Simulation summary

We ran PBEsol on rhombohedral ordered In0.25Al0.75P (R3m) and found that its density is 3.068 g/cm³, its mean distance to the nearest neighbour is 2.383 Å, its lattice constant a is 3.938 Å, its lattice constant c is 38.63 Å and its mean distance from the P site to its 4 nearest neighbours is 2.414 Å.

We ran PBEsol on tetragonal In3NAs2 (I-4m2) and found that its density is 6.045 g/cm³, its mean distance to the nearest neighbour is 2.430 Å, its lattice constant a is 4.061 Å, its lattice constant c is 16.93 Å and its mean distance from the In site to its first shell of neighbours is 2.430 Å.

We ran PBEsol on wurtzite CdS and found that its density is 4.830 g/cm³, its mean distance to the nearest neighbour is 2.525 Å, its lattice constant a is 4.131 Å, its lattice constant c is 6.722 Å and its shortest distance from Cd to another atom is 2.525 Å. In the lab, CdS (P63mc) shows a density of 4.8 g/cm³ (greenockite, specific gravity of mineral) and a = 4.135, c = 6.749 Å (wurtzite, 298 K).

We ran PBEsol on hexagonal MoZrC2 (P-6m2) and found that its density is 7.851 g/cm³, its mean distance to the nearest neighbour is 2.203 Å, its lattice constant a is 3.098 Å, its lattice constant c is 5.374 Å and its mean distance from the Mo site to its 6 nearest neighbours is 2.168 Å.

When monoclinic ordered Cd0.75Hg0.25S (Cm) is calculated with PBEsol, the density is 5.531 g/cm³, the mean distance to the nearest neighbour is 2.528 Å, the lattice constant a is 15.27 Å, the lattice constant b is 4.141 Å, the lattice constant c is 7.163 Å and the β of the conventional cell is 118.0 °.

When zinc-blende ZnSe (F-43m) (+1% biaxial strain in the (001) plane) is calculated with PBEsol, the density is 5.332 g/cm³, the mean distance to the nearest neighbour is 2.444 Å, the shortest distance from Zn to its first shell of neighbours is 2.444 Å, the longest distance from Zn to its first shell of neighbours is 2.444 Å and the strain normal to the (001) plane is -1.212 %. Measurements on unstrained ZnSe (F-43m) find a density of 5.26 g/cm³ (300 K).

We ran PBEsol on B2 RuHf (Pm-3m) and found that its density is 14.13 g/cm³, its mean distance to the nearest neighbour is 2.774 Å, its lattice constant a is 3.203 Å and its mean distance from the Hf site to its 8 nearest neighbours is 2.774 Å. In experiments on RuHf (Pm-3m), a = 3.225 Å (diffraction).

When hexagonal V3N (P6_322) is calculated with PBEsol, the density is 6.208 g/cm³, the mean distance to the nearest neighbour is 1.947 Å, the lattice constant a is 4.777 Å, the lattice constant c is 4.517 Å and the mean distance from the V site to its 2 nearest neighbours is 1.947 Å. Measurements on V3N (phase not stated) find a density of 5.987 g/cm³ (X-ray density).

When cubic BiAg4Mg4Sb3 (P-43m) is calculated with PBEsol, the density is 6.642 g/cm³, the mean distance to the nearest neighbour is 2.801 Å, the lattice constant a is 6.509 Å, the mean distance from Sb to its 4 nearest neighbours is 2.801 Å and the mean distance from Bi to its 4 nearest neighbours is 2.871 Å.

We ran PBEsol on ZrTi3N2 (Amm2) and found that its density is 5.616 g/cm³, its mean distance to the nearest neighbour is 2.095 Å, its lattice constant a is 3.074 Å, its lattice constant b is 6.947 Å, its lattice constant c is 7.277 Å and its mean distance from the Zr site to its 3 nearest neighbours is 2.223 Å.

When Li4Zn3CdAs4 (P-43m) is calculated with PBEsol, the density is 4.954 g/cm³, the mean distance to the nearest neighbour is 2.559 Å, the lattice constant a is 5.974 Å, the mean distance from Zn to its 4 nearest neighbours is 2.560 Å and the mean distance from Cd to its 4 nearest neighbours is 2.672 Å.

We ran PBEsol on Pb4TeSe3 (Pm-3m) and found that its density is 8.347 g/cm³, its mean distance to the nearest neighbour is 3.096 Å, its lattice constant a is 6.192 Å, its mean distance from Se to its 6 nearest neighbours is 3.096 Å and its mean distance from Te to its 6 nearest neighbours is 3.096 Å.

We ran PBEsol on willemite-II Si3N4 (I-43d) and found that its density is 3.462 g/cm³, its mean distance to the nearest neighbour is 1.748 Å, its lattice constant a is 6.457 Å and its shortest distance from Si to another atom is 1.748 Å. Experimentally, Si3N4 (β, P63/m) has a density of 3.192 g/cm³ (observed density).

When Sc3PtAu2 (P-3m1) is calculated with PBEsol, the density is 10.91 g/cm³, the mean distance to the nearest neighbour is 2.863 Å, the lattice constant a is 4.697 Å, the lattice constant c is 5.767 Å, the mean distance from Au to its 8 nearest neighbours is 2.886 Å and the mean distance from Pt to its 8 nearest neighbours is 2.866 Å.

We ran r2SCAN on cubic PtYAs (F-43m) and found that its density is 9.147 g/cm³, its mean distance to the nearest neighbour is 2.766 Å, its lattice constant a is 6.388 Å and its mean distance from the As site to its 4 nearest neighbours is 2.766 Å.

We ran r2SCAN on tetragonal In2BAs2Sb (I-4m2) and found that its density is 5.672 g/cm³, its mean distance to the nearest neighbour is 2.471 Å, its lattice constant a is 4.047 Å, its lattice constant c is 18.30 Å and its mean distance from the B site to its 4 nearest neighbours is 2.285 Å.